Calculated properties

- Sn2CuPt (Pnnm, no. 58): PBEsol formation energy -0.36 eV atom⁻¹
- zirconium germanate (C2/m, no. 12), (100) slab, 5.6 Å thick film: r²SCAN E_vac − E_CBM 2.56 eV
- Mo3NbAs4 (Pm, no. 6), at a (001) biaxial strain of -1%, indices referred to the ordered structure's axes: PBEsol density of states N(E) averaged over approximately E_F ± 0.4 eV 0.577 states/eV per atom
- wurtzite aluminum phosphide (P63mc, no. 186): PBEsol calculated electronic band gap 1.84 eV; vs expt.: AlP (F-43m): band gap 2.45 eV (300 K, indirect absorption edge)
- Ga2PtLi (Fm-3m, no. 225), tin incorporated on the gallium sublattice (Sn_Ga), sublattice concentration 1/16: PBEsol unit cell dimension a 6.134 angstrom, average bond length at the dopant site (8 nearest neighbors) 2.731 angstrom, atomic volume change ΔΩ/Ω_0 1.781 %
- ZrHfC (Pmn21, no. 31), tantalum incorporated on the hafnium sublattice (Ta_Hf), sublattice concentration 1/8: r2SCAN+SOC density of states N(E) averaged over approximately E_F ± 0.4 eV 0.544 states/eV per atom
- In6Ga2BAl3Sb12 (P1, no. 1): MACE-MPA-0 (machine-learned potential) Voigt–Reuss–Hill shear modulus 19.63 GPa, VRH-averaged elastic modulus E 51.52 GPa, Γ-point frequency of the computational cell's topmost phonon branch 413.3 cm-1, alloy formation enthalpy from the Cm parent compounds In2GaAlSb4 and In2BAlSb4 -1.622 meV atom⁻¹
- beta-MnNi: vdW-DF-cx average volume per atom 12.0 Å^3/atom; vs expt.: volume 13.23 Å³/atom (diffraction)
- Pb3SeTe2 (I4/mmm, no. 139), (110) slab, 6.3 Å thick film: PBE+rVV10L (remark: doubtful: it includes the strain energy of another functional's geometry) surface energy per unit area 0.25 J m⁻²
- α-NaFeO2-type potassium bismuth sulfide, (11-20) slab, 10.2 Å thick film: PBEsol VBM depth below vacuum 4.39 eV
- SnHfS2Se2 (P3m1, no. 156), neutral tin on the selenium site (Sn_Se) (next to 3 Sn), 24 atoms per supercell, pure elements as reference: PBE+D3(BJ) defect formation energy 1.09 eV
- MoWVSi6 (Fmm2, no. 42), (100) slab, 6.7 Å thick film: PBE (remark: doubtful: it includes the strain energy of another functional's geometry) surface energy per unit area 2.20 J m⁻²
- Ir2PtNiSi4 (Pm), Ru substituting for Ir (next to 2 Ir, 2 Ni and 6 Si), 1 in 8: PBEsol energy of substitution 0.40 eV
- Ga2AlIn3P2As4 (C222, no. 21): PBE average nearest-neighbor distance around Al (CN = 4) 2.495 angstrom
- Bi2Te2S (R-3m, no. 166), two-dimensional structure, N = 3 layers: PBE+D3(BJ) VBM depth below vacuum 5.01 eV
- Ta2CoNiSi2 (R3m): PBE density of states N(E) averaged over approximately E_F ± 0.4 eV 0.479 states/eV per atom
- Hf4CN3 (Pm-3m, no. 221), germanium incorporated on the carbon sublattice (Ge_C), sublattice concentration 1/4: optB88-vdW density of states N(E) averaged over approximately E_F ± 0.4 eV 0.295 states/eV per atom
- aluminum oxide, film, in (0001) orientation,, ~9 Å thick, outermost Al replaced by V: PBEsol (remark: doubtful) maximum site-projected spin moment 1.701 μ_B
- ZnLi6Cl8 (Fm-3m, no. 225), neutral copper in an interstitial position (Cu_i), cell size N_atoms = 30: PBEsol maximum atomic displacement in the host lattice 0.206 angstrom
- ilmenite-type magnesium metastannate, (0001) slab, 18.8 Å thick film: PBE+D3(BJ) (remark: doubtful: it includes the strain energy of another functional's geometry) surface energy per unit area 1.23 J m⁻²
- Ni2Co2Fe (C2/m, no. 12), (100) slab, 3.5 Å thick film: PBE (remark: doubtful: it includes the strain energy of another functional's geometry) surface energy per unit area 2.87 J m⁻²
- Ga2TeSe (P3m1): PBE+D3(BJ) average volume per atom 27.1 Å^3/atom
- GeBi2Sb2Te7 (P3m1, no. 156), indium incorporated on the antimony sublattice (In_Sb) (site 1 of 2), sublattice concentration 1/6: LDA calculated widest gap in the density of states around E_F 0.351 eV, calculated energy of the lowest unoccupied state relative to the highest occupied state 0.351 eV
- Sc4AlN5 (I4/mmm): PBE average volume per atom 11.0 Å^3/atom
- wurtzite Si0.5Ge0.5, (11-20) slab, 5.9 Å thick hydrogen-passivated film: HSE06@PBE calculated lowest direct bandgap 3.264 eV
- GeBi2Te4 (R-3m, no. 166), two-dimensional structure, N = 2 layers: SCAN calculated electronic band gap 0.63 eV; vs expt.: bulk GeBi2Te4 (R-3m): band gap 0.23 eV
- GeSb2S4 (R3m, no. 160), boron incorporated on the germanium sublattice (B_Ge), sublattice concentration 1/4: rev-vdW-DF2 energy of substitution 0.56 eV
- NiMoSi (F-43m, no. 216), (110) slab, 9.9 Å thick film: AM05 density of states N(E) averaged over approximately E_F ± 0.2 eV 1.224 states/eV per atom, electron spin polarization in an energy window around E_F 37.05 %, maximum site-projected spin moment 0.780 μ_B
- Hg2Zn3S5 (R3m), (11-20) surface, 3.9 Å film: r²SCAN E_vac − E_CBM 3.77 eV
- tetragonal lanthanum oxyfluoride, neutral native lanthanum interstitial (La_i), 24 atoms per supercell, pure elements as reference: PBE (remark: doubtful: it includes the strain energy of another functional's geometry) defect formation energy 5.68 eV
- Zn2PI (R3m, no. 160), two-dimensional structure, N = 2 layers: LDA (remark: doubtful) E_vac − E_CBM 3.80 eV
- Zr2TiSnS8, sheet: PBEsol VBM depth below vacuum 6.33 eV